Calculated properties

formula; space group; method; result; measured
Hf3Ti2Ga3H; P6_3/mcm; DFT (r2SCAN); enthalpy of formation -0.57 eV atom⁻¹; -
NiAs-type PtBi; P6_3/mmc; DFT (r2SCAN); "calculated density 14.58 g/cc; E_hull (compound itself excluded from the hull) -71 meV per atom; cohesion energy 4.26 eV atom⁻¹; DOS at EF 0.44 per eV per atom"; -
BN; P-6m2; DFT (r2SCAN); calculated bandgap 4.95 eV; optical gap 6.04 eV (deep-UV cryogenic micro-photoluminescence of the exciton)
RbTlMg3Te4; P2; r2SCAN+rVV10; enthalpy of formation -0.95 eV atom⁻¹; -
NiSiTe; F-43m; DFT (PBEsol); net spin moment 0.00 μ_B/atom; -
NdRe2Si2; Imma; DFT (PBEsol); "thermal pressure coefficient at 300 K (PBEsol) 2.88 MPa/K; absolute value of the average CLTE at 300 K, calculated with PBEsol 6.4 ×10⁻⁶ K⁻¹"; -
Tb2ZnSb4; P-4m2; PBEsol, quasi-harmonic to first order; "orientationally averaged linear TEC α at T = 300 K (GGA-PBEsol) 12.7 ×10⁻⁶ K⁻¹; PBEsol mean coefficient of linear thermal expansion (CLTE) between 300 and 1000 K 13.0 ×10⁻⁶ K⁻¹; GGA-PBEsol mean Grüneisen coefficient at 300 K 1.52; isochoric thermal pressure coefficient at 300 K calculated with the PBEsol functional 2.44 MPa/K"; -
Sr3NbAs3O; Pnma; r2SCAN+rVV10; atomic volume 27.6 Å³/atom; -
RbSrHfF7; Cmcm; r2SCAN, of the electrons alone, at long wavelengths; "optical refractive index 1.431; double refraction 0.016"; -
Tl2SBr6; Fm-3m; r2SCAN+rVV10 with independent particles and r2SCAN+rVV10's gap, at long wavelengths; "independent-particle birefringence Δn in the long-wavelength limit 0.000; zero-frequency IPA refractive index n(0) 2.86"; -
Hg4ScF5; Cmmm; hybrid DFT (HSE06); calculated bandgap 0.84 eV; -
ScCu2Si2; I4/mmm; DFT (PBEsol); "phonon-limited electrical resistivity at 300 K in the lowest-resistivity direction 9.37 uOhm cm; maximum-to-minimum directional resistivity ratio 1.12; line resistivity at 8 nm linewidth and 300 K (square cross-section) 31.9 uOhm cm"; -
LuCrB4; Pbam; r2SCAN, at 300 K with vibrations; V(300 K) from r2SCAN with phonon contributions 9.52 Å³/atom; -
Ca3Bi2Ti3O12; Ia-3d; hybrid DFT (HSE06); calculated bandgap 3.91 eV; -
Li2CaO2; P-3m1; hybrid DFT (HSE06); "calculated smallest valence-to-conduction band separation at the same k-point 6.66 eV; calculated density 2.74 g/cc; E_hull (compound itself excluded from the hull) 27 meV per atom"; -
SrIn7; P4/mmm; DFT (r2SCAN); enthalpy of formation -0.18 eV atom⁻¹; -
H2Si2O3; Fdd2; DFT (r2SCAN); enthalpy of formation -1.91 eV atom⁻¹; -
Zr4C3O; Pm-3m; DFT (PBEsol); resistivity ρ at 300 K 19.0 uOhm cm; -
Lu2FeN3; Immm; a learned potential, which relaxed it where DFT didn't; "equilibrium volume predicted by a machine-learned interatomic potential 11.84 Å³/atom; ML-potential formation energy at its own relaxed geometry -1.294 eV atom⁻¹; ML-predicted energy above hull at the ML-relaxed geometry 81 meV per atom"; -
Y2Ni2In; Cmmm; DFT (r2SCAN); "intraband plasma energy at the r2SCAN level 4.36 eV; electrical resistivity of a square nanowire 8 nm wide at 300 K (r2SCAN) 17.5 uOhm cm; electrical resistivity due to phonon scattering at 77 K, calculated with Ziman's formula and the r2SCAN functional 3.19 uOhm cm; r2SCAN phonon-limited TCR at 300 K 0.35 % per K; electron momentum relaxation time at 300 K (Drude model) 14.5 fs; maximum-to-minimum directional resistivity ratio from the r²SCAN functional 3.64"; -
CaZnF4; C2/c; r2SCAN+rVV10; enthalpy of formation -3.44 eV atom⁻¹; -
alpha-AlAsO4; -; hybrid DFT (HSE06); calculated bandgap 6.32 eV; -
sphalerite (ZnS); -; PBEsol, harmonic; "lowest Γ-point optical phonon frequency (PBEsol, negative if imaginary) 279 1/cm; highest zone-centre vibrational frequency in PBEsol neglecting LO–TO splitting 279 1/cm; lowest phonon frequency at cell-doubling q-points (PBEsol, negative if imaginary) 70 1/cm; largest imaginary phonon frequency from PBEsol (shown as negative, 0 if none) 0 1/cm; ω_max (PBEsol phonons) 339 1/cm; average phonon frequency (PBEsol) 214 1/cm"; highest zone-centre phonon 277 cm⁻¹ (Raman scattering at room temperature)
FeGe; C2/m; DFT (r2SCAN); atomic volume 14.2 Å³/atom; FeGe (P213): volume 12.89 Å³/atom (diffraction)